Computed values

GaZn2PN4 in I-4, ε_biax = +1% in the (001) plane / DFT-PBEsol / volume: 11 Å³ per atom
o-hafnium dioxide in Pca21, under uniaxial strain of -3% in the [010] direction / DFT-PBEsol (remark: without LO-TO splitting) / maximum zone-center phonon frequency (no LO-TO splitting): 759 cm⁻¹; vs lab value: unstrained HfO2 (P21/c): highest zone-centre phonon = 773 cm⁻¹ (Raman scattering)
SnCdK2S4 in I-42m / TASK / computed smallest direct gap: 3.633 eV
AlCsTe2 in C2/c / r2SCAN+rVV10 / formation enthalpy: -1.0 eV/atom
Al2PSb in R3m, pressure: 4 GPa / DFT-r2SCAN / volume change: -5.115 %
Sb3GaS3Se3 in R3, in the In3GaS3Se3 lattice / HSE12s / computed smallest direct gap: 1.626 eV
Ni2Mo in Fd-3m, in the NbNi2 lattice / HSEsol (remark: doubtful; without LO-TO splitting) / maximum zone-center phonon frequency (no LO-TO splitting): 425 cm⁻¹
krypton in P63/mmc, pressure: 3 GPa / r2SCAN+D3(BJ) / volume: 34 Å³ per atom
MoTaNb2 in Pmmm / DFT-r2SCAN / density of states N(E) averaged over approximately E_F ± 0.2 eV: 1.090 states/eV per atom / average v_F: 5.645 10⁵ m/s / arithmetic mean of the Voigt and Reuss shear moduli: 43.64 GPa / Hill Young's modulus E_H: 122.2 GPa / Hill-averaged Poisson ratio: 0.400 / aggregate compressional wave velocity V_P: 4.867 km/s
Hg5S2SeTe2 in R3m / DFT-HSE06 / volume: 30 Å³ per atom
AlB3N3As in Cm / DFT-HSE06 (remark: doubtful) / computed smallest direct gap: 0.901 eV
In2Ti6O in P-3m1 / MACE-MPA-0 (machine-learned potential) / frequency of the lowest Γ-point optical mode (negative values denote imaginary frequencies): 90.16 cm⁻¹
Cd3Zn2S4Se in R3m, -1.5% uniaxial strain along [11-20] / r2SCAN+D3(BJ)-ATM / computed E_g: 1.2 eV
BaSr2CaO4 in Cmmm / rigid-ion Morse (force field) / volume: 17 Å³ per atom
NiRuW2 in Pmm2 / DFT-HSE06 (remark: doubtful: the average over energy may be far from the value at the Fermi level itself, and can even change the other way) / density of states N(E) averaged over approximately E_F ± 0.2 eV: 0.631 states/eV per atom
CoMnCaP2 in I-4m2 / DFT-PBEsol / density of states N(E) averaged over approximately E_F ± 0.2 eV: 0.437 states/eV per atom / arithmetic mean of the Voigt and Reuss shear moduli: 89.94 GPa / Hill Young's modulus E_H: 210.4 GPa / single-crystal elastic constant C11: 294.9 GPa / single-crystal elastic constant C12: 83.41 GPa / single-crystal elastic constant C13: 55.57 GPa
RhPdBi4 in P2/m / HSEsol / density of states N(E) averaged over approximately E_F ± 0.4 eV: 0.224 states/eV per atom
NaRb2CsF4 in Imm2 / DFT-r2SCAN (remark: without LO-TO splitting) / maximum zone-center phonon frequency (no LO-TO splitting): 322 cm⁻¹
AlNbTi2C2 in P63mc / DFT-PBEsol / formation enthalpy: -0.8 eV/atom
In2Sb2S3Se3 in R3m, in the Bi2Sb2S3Se3 lattice / PET-OMAD-S+D3(BJ) (machine-learned potential) / frequency of the lowest Γ-point optical mode (negative values denote imaginary frequencies): 20.10 cm⁻¹
AgF2H in P63/mmc / DFT-PBEsol / compression modulus: 46 GPa
orthorhombic silver aluminum oxide, ε_biax = -1.2% in the (001) plane / DFT-r2SCAN / energy difference ΔE with respect to the unstrained lattice: 1.710 meV/atom / average in-plane stress (σ_xx + σ_yy)/2 (tensile > 0): -1.863 GPa
Zn2AgCuRb2Se4 in C2/m, under uniaxial strain of -0.8% in the [100] direction / DFT-r2SCAN / volume: 27 Å³ per atom
Al4Ga2Sr in Cmmm / DFT-HSE06 / formation enthalpy: -0.2 eV/atom